First-principles data

We ran TM on a neutral Ta vacancy in Ta2PdSe6 (space group C2/m) (27-atom cell) and found that its N(E) within ~0.4 eV of EF is 0.262 states/eV per atom.
When HfSbSe₄ (space group C2/m, monoclinic) is calculated with optB88-vdW (remark: without LO-TO splitting), the highest optical phonon frequency at Γ is 211 1/cm.
We ran B1WC on Sr2CdO3 (space group Imm2) and found that its calculated largest eigenvalue gap in the neighborhood of the Fermi level is 2.708 eV and its calculated energy gap between occupied and unoccupied states is 2.708 eV.
We ran DFT (LDA) on alpha-Sn (space group Fd3̄m, cubic) and found that its N(E) within ~0.4 eV of EF is 0.096 states/eV per atom.
When Cd₄SSe₃ (space group Amm2, orthorhombic) is calculated with DFT-r2SCAN, the lattice constant a is 4.292 Å, the b lattice parameter is 8.585 Å and the c-axis lattice parameter is 12.13 Å.
When the point defect H_O in scheelite-type YVO₄ (space group I4₁/a, tetragonal) (12.5% H-doped) is calculated with evGW0@r2SCAN, the calculated largest eigenvalue gap in the neighborhood of the Fermi level is 2.780 eV and the calculated energy gap between occupied and unoccupied states is 2.780 eV. Experiment gives undoped YVO4 (I41/amd) a band gap of 3.78 eV (optical absorption).
We ran DFT-PBEsol on CrRu3 (space group Pmmn) and found that its ΔHf is 0.01 eV/atom.
We ran DFT-r2SCAN on the point defect Pt_Ag (11-fold site) in Au₂Ag₇ (space group P6̄2m, hexagonal) (1/21 substitution) and found that its N(E) within ~0.4 eV of EF is 0.274 states/eV per atom.
We ran DFT-r2SCAN on the neutral point defect Vac_Sc (3-fold site) in Sc₄BiAs₂ (space group P2₁/m, monoclinic) (cell size N_atoms = 28) and found that its mean outward NN displacement Δr around the defect is -0.038 Å and its maximum atomic displacement in the host lattice is 0.271 Å.
When MgBeSi₂P₄ (space group I4̄, tetragonal) is calculated with evGW@r2SCAN, the calculated largest eigenvalue gap in the neighborhood of the Fermi level is 2.051 eV and the calculated energy gap between occupied and unoccupied states is 2.051 eV.
We ran DFT-HSE06 on the neutral point defect Vac_Sn in MgSnC₂O₆ (space group R3̄, rhombohedral) (cell size N_atoms = 40) and found that its calculated largest eigenvalue gap in the neighborhood of the Fermi level is 3.532 eV and its calculated energy gap between occupied and unoccupied states is 3.532 eV.
We ran DFT-PBEsol on Pd substituting for Ni (site 2 of 2) in CoPt4Ni2Cu (space group P4mm) (5.56% Pd) and found that its lattice constant a is 2.689 Å, its c-axis lattice parameter is 14.44 Å, its ⟨dNN⟩ (dopant site, 12-fold coordination) is 2.672 Å and its atomic volume change ΔΩ/Ω0 is 0.490 %.
We ran DFT-HSE06 on the (110) surface of Pt3Cu2 (space group P4/m) (8.6 Å film) and found that its WF is 4.88 eV.
When a neutral Fe-on-Nb antisite in NbFeIr2 (space group P4/mmm) (32-atom cell, from the pure elements) is calculated with SevenNet-0 (machine-learned potential), the ΔEf is 0.95 eV.
When the point defect Mo_Ta in B-Ta₂O₅ (25% Mo-doped) is calculated with DFT-r2SCAN, the M_tot per cell is 1 μ_B and the largest on-site spin moment is 0.803 μ_B.
We ran DFT-PBEsol on a (1 1 0) slab of CaMg₅La₄ (space group P4/mmm, tetragonal) (11.1 Å slab) and found that its WF is 3.16 eV.
When the (110) surface of Nb4Mo (space group I4/m) (5.1 Å film) is calculated with DFT-PBEsol, the N(E) within ~0.2 eV of EF is 1.256 states/eV per atom.
When a (1 1 0) slab of Tl₂RuCl₂Br₄ (space group C2/m, monoclinic) (11.3 Å slab) is calculated with DFT-PBEsol, the specific surface energy is 0.06 J m⁻².
We ran PET-OMAD-S (machine-learned potential) on the point defect Bi_Sn in A15 Nb₃Sn (space group Pm3̄n, cubic) (1/8 substitution) and found that its energy of substitution is 0.61 eV.
When Ag₈PdZnAl₂ (space group I4mm, tetragonal) (large pair separation) is calculated with DFT-r2SCAN, the lattice constant a is 5.614 Å, the c-axis lattice parameter is 24.85 Å and the shortest Pd···Pd pair distance d_min is 5.689 Å.
When LaRuCo2 (space group R3m) is calculated with DFT-PBEsol, the lattice constant a is 4.129 Å and the c-axis lattice parameter is 14.81 Å.
When Al4TeSeS2 (space group Cm) is calculated with rev-vdW-DF2, the strong optical absorption onset E_onset at 10 μm⁻¹ is 2.587 eV, the reflectance (589 nm) is 27.68 %, the optical constant n at 589 nm is 3.218, the k (589 nm) is 0.078, the optical constant n at 193 nm is 1.501 and the k (193 nm) is 2.384.
We ran SevenNet-0 (machine-learned potential) on TaMo₈ (space group I4/mmm, tetragonal) and found that its atomic volume is 16.2 Å³/atom.
We ran DFT-PBEsol on YTi₂Co₂ (space group I4/mmm, tetragonal) and found that its atomic volume is 16.3 Å³/atom.
When the neutral point defect Co_As in CoAsO₄ (space group Pnc2, orthorhombic) (cell size N_atoms = 48) is calculated with DFT-PBEsol, the M_tot per cell is 1.999 μ_B and the largest on-site spin moment is 0.342 μ_B.
When Sb substituting for Ge (next to 2 Ge and 2 Si) in Ge2Si (space group Cm) (1 in 24) is calculated with DFT (LDA), the calculated energy gap between occupied and unoccupied states is 0.000 eV.
When Ga₆AlP₂As₅ (space group Cm, monoclinic) is calculated with DFT-r2SCAN, the lattice constant a is 17.28 Å, the b lattice parameter is 3.965 Å and the c-axis lattice parameter is 9.708 Å.
We ran DFT-HSE06 on a (101)-cut slab of TaCu₅ (thickness ≈ 10 Å, indexed as {301} in the underlying tetragonal cell) and found that its N(E) within ~0.2 eV of EF is 0.391 states/eV per atom.
We ran DFT-HSE06 on Au substituting for In in delafossite CuInO2 (space group R-3m) (1 in 7) and found that its calculated largest eigenvalue gap in the neighborhood of the Fermi level is 1.331 eV, its calculated energy gap between occupied and unoccupied states is 1.331 eV, its M_tot per cell is 2 μ_B and its largest on-site spin moment is 0.815 μ_B.
We ran optPBE-vdW on a two-dimensional crystal of Zr₆PS₉Te₂ (large pair separation) (remark: doubtful) and found that its electron affinity is 5.09 eV.
We ran MACE-MPA-0 (machine-learned potential) on a (1 0 1) slab of LaPd₄In₂ (space group I4/mmm, tetragonal) (8.7 Å slab) and found that its specific surface energy is 0.88 J m⁻².
When the neutral point defect Va_Ti (site 2 of 2) in Ti₂VMo₅N₄ (space group Pmm2, orthorhombic) (24 atoms per supercell, pure elements as reference) is calculated with DFT-HSE06 (remark: doubtful: it includes the strain energy of another functional's geometry), the ΔEf is 3.89 eV.